Simulation summary

1. rhombohedral CuSbOS [No. 160]: PBE lowest optical phonon at the zone centre (negative if imaginary) 63.54 cm⁻¹, mean electronic relative permittivity 10.32, long-wavelength refractive index (mean over directions) 3.212
2. Mg2SnGeO6 [R3], at 4 GPa: PBEsol calculated band gap 3.33 eV
3. NiPd [R-3m]: PBE net moment 0.53 μB/atom
4. tetragonal CaMnF₄ [No. 140], (001) biaxial strain, ε = +1.2%: PBEsol+U net moment 0.83 μB/atom
5. In4Al4P4Sb3As [R3m], +0.5% biaxial strain in the (0001) plane: PBE lowest optical phonon at the zone centre (negative if imaginary) 47.51 cm⁻¹
6. trigonal TiO₂ [No. 154]: PBEsol (remark: without LO-TO splitting) top optical phonon 975 cm-1; vs measured: TiO2 (P42/mnm): highest zone-centre phonon 828 cm⁻¹ (300 K, polarised Raman)
7. monoclinic YScAlN₃ [No. 12], P = 1.5 GPa: PBE mean electron mass 0.30 m_e
8. orthorhombic Hf₂TiO₆ [No. 71]: PBE energy of formation -3.20 eV/atom
9. trigonal ordered Cd₀.₈₇₅Zn₀.₁₂₅S [No. 156], (11-20) biaxial strain, ε = -0.8%: PBEsol volume 23.8 Å³/atom
10. SnGe3SSe3 [Pm], +2.4% uniaxial strain along [010]: HSE06@PBE calculated band gap 1.24 eV
11. tetragonal Th₂SbN₂ [No. 139], (001) biaxial strain, ε = -3%: PBEsol lowest optical phonon at the zone centre (negative if imaginary) 75.86 cm⁻¹
12. ZnTe: CHGNet 0.3.0 (machine-learned potential) (remark: without LO-TO splitting) top optical phonon 156 cm-1; vs measured: highest zone-centre phonon 177 cm⁻¹ (zinc blende, single crystal, 300 K, off-resonance Raman)
13. tetragonal Ga₂AlAs₃ [No. 115], (110) biaxial strain, ε = +4.5%: PBE+D3(BJ) (remark: doubtful: the gap is so narrow that the bands may be inverted) mean electron mass 0.03 m_e
14. CoPt2Ni [P3m1], -1.5% biaxial strain in the (0001) plane: PBEsol calculated band gap 0.00 eV
15. FeCoMn2 [F-43m], -2% biaxial strain in the (111) plane: PBE density of states within about 0.2 eV of the Fermi level 1.063 states/eV per atom, mean Fermi velocity 1.848 10⁵ m/s, spin polarisation near the Fermi level 63.23 %, largest spin moment on one atom 2.517 μB, energy relative to the unstrained cell 12.43 meV/atom, mean in-plane stress, positive in tension -8.872 GPa
16. trigonal SnHfS₄ [No. 164]: PBE+D3(BJ) volume 22.0 Å³/atom
17. trigonal CaCdAlSi₂ [No. 156]: MACE-MPA-0 (machine-learned potential) elastic constant C44 25.46 GPa
18. MnN2O6 [Pa-3], +1% uniaxial strain along [111]: PBEsol calculated band gap 1.27 eV
19. tetragonal ordered Zr₀.₅Ti₀.₅S₂ [No. 119]: PW91 (remark: doubtful) density of states within about 0.2 eV of the Fermi level 0.081 states/eV per atom
20. rhombohedral Cd₂Zn₃S₃Se₂ [No. 160], +1.6% biaxial strain parallel to (0001), zero out-of-plane strain: SevenNet-0 (machine-learned potential) energy relative to the unstrained cell 4.824 meV/atom, mean in-plane stress, positive in tension 1.947 GPa
21. orthorhombic Sr₂AuC [No. 63]: PBEsol volume 24.3 Å³/atom
22. rhombohedral Rb₂Cs₂PCl [No. 166]: LDA elastic constant C44 5.35 GPa, Poisson's ratio (Hill average) 0.317, longitudinal speed of sound in a polycrystal 2.460 km/s, transverse speed of sound in a polycrystal 1.275 km/s, elastic Debye temperature 122.7 K
23. monoclinic Hf₂ZrSe₅Te [No. 8], (100) biaxial strain, ε = -1.5%: optB88-vdW energy relative to the unstrained cell 2.858 meV/atom, mean in-plane stress, positive in tension -1.061 GPa
24. monoclinic Hf₃Zr₃Si₂O₁₆ [No. 5]: MACE-MPA-0+D3(BJ) (machine-learned potential) (remark: without LO-TO splitting) top optical phonon 838 cm-1